First-principles data

| Crystal | Space group | Case | Theory | Result | measured |
|---|---|---|---|---|---|
| tetragonal Rh3Tl4Bi2 | I4/mcm | - | r2SCAN | average volume per atom 22 A^3/atom | - |
| Fe3Ni | P42/mmc | - | r2SCAN | net magnetization 2.3 μB/atom | - |
| tetragonal mercury tungstate | P-421m | - | r2SCANh | calculated minimum direct band gap 2.42 eV; crystallographic density Dx 9.32 g/cm^3; decomposition energy ΔEd (compound minus competing phases) 158 meV atom⁻¹ | HgWO4 (monoclinic, C2/c): density = 9.212 g/cm³ |
| trigonal Rh4Cu2P3 | P-3m1 | - | r2SCAN | formation energy per atom -0.5 eV per atom | - |
| monoclinic Al2GeO4(OH)2 | C2/c | - | G0W0 with the Bethe-Salpeter equation (from r2SCAN) | calculated Eg^opt (G0W0+BSE) 6.98 eV; lowest direct excitonic transition energy from G₀W₀ and the Bethe–Salpeter equation 6.98 eV; calculated exciton binding energy Eb accounted for in the optical band gap 0.85 eV | - |
| tetragonal Ti2PtAu | I4/mmm | - | r2SCAN | average volume per atom 16 A^3/atom | - |
| orthorhombic AgMn2O4 | Imma | - | r2SCAN+U | crystallographic density Dx 5.78 g/cm^3; decomposition energy ΔEd (compound minus competing phases) 72 meV atom⁻¹ | - |
| monoclinic La2YC6 | C2/m | - | r2SCAN | average volume per atom 16 A^3/atom | - |
| trigonal LiTlO | P3m1 | - | r2SCAN | calculated band gap Eg 1.5 eV | - |
| NaCu4Te2Se | R3m | - | r2SCAN | crystallographic density Dx 6.08 g/cm^3; decomposition energy ΔEd (compound minus competing phases) 75 meV atom⁻¹; cohesive energy per atom 3.23 eV per atom; density of states at the Fermi energy 0.39 per eV per atom | - |
| BiCuOS | P4/nmm | - | r2SCAN+rVV10 | net magnetization 0.0 μB/atom | - |
| cubic Sr3PCl3 | Pm-3m | start: r²SCAN | GW (G0W0@r2SCAN) | calculated band gap Eg 3.4 eV | - |
| monoclinic RbPdAuCl4 | P21/m | - | r2SCAN | net magnetization 0.0 μB/atom | - |
| tetragonal CsIr2Ga2 | I4/mmm | - | r2SCAN | net magnetization 0.0 μB/atom | - |
| CsYbCl3 | Pm-3m | - | DD-r2SCANH with spin-orbit coupling | calculated band gap Eg 4.1 eV | - |
| SrPd3Ge2 | P6/mmm | - | r2SCAN | formation energy per atom -0.7 eV per atom | - |
| rhombohedral U3WO9(OH)3 | R3 | - | r2SCAN+U | formation energy per atom -2.6 eV per atom | - |
| cubic K2NaMoF6 | Fm-3m | - | r2SCAN | average volume per atom 15 A^3/atom | volume = 15.36 Å³/atom (diffraction) |
| LiOsB | Pnma | no spin | r2SCAN | shear elastic modulus 68 GPa; modulus of elasticity in tension 180 GPa | - |
| tetragonal sodium hydroxide | P4mm | - | r2SCAN+D3 | net magnetization 0.0 μB/atom | - |
| MnO(OH) | P21 | transition: Curie | r2SCAN+U fit to orders | θCW (fit to energies of magnetic configurations) 162 K; spin-wave bandwidth from exchange constants fitted to magnetic orderings 37 meV; spin-wave stiffness D from energy mapping 39 meV Å² | - |
| L10 MnIr | - | - | r2SCAN | formation energy per atom -0.5 eV per atom | - |
| triclinic SbAsP2Se6 | P1 | - | vdW-DF-cx | average volume per atom 25 A^3/atom | - |
| In2TiCl6 | Fm-3m | - | HSE06 | calculated minimum direct band gap 2.41 eV | - |